First-principles data

| compound | system | experimental value | functional | volume [Å3/atom] |
|---|---|---|---|---|
| cubic boron nitride | +1% biaxial strain in the (111) plane | unstrained BN (F-43m): volume = 5.91 Å³/atom (diffraction) | PET-OMat-S (machine-learned potential) | 6.1 |